- MnP-type NiSi (space group Pnma): AM05 volume 11.7 Å³/atom; vs measured: volume = 12.15 Å³/atom (diffraction)
- Y3Fe5O12 (space group Ia-3d): DFT (LDA) volume 11.0 Å³/atom; vs measured: volume = 11.79 Å³/atom (diffraction)
- LiYbW<sub>2</sub>O<sub>8</sub> (space group No. 13): B3LYP volume 12.4 Å³/atom; vs measured: volume = 11.82 Å³/atom (diffraction)
- NbI5 (space group P-1): DFT-r2SCAN volume 41.9 Å³/atom; vs measured: volume = 37.95 Å³/atom (diffraction)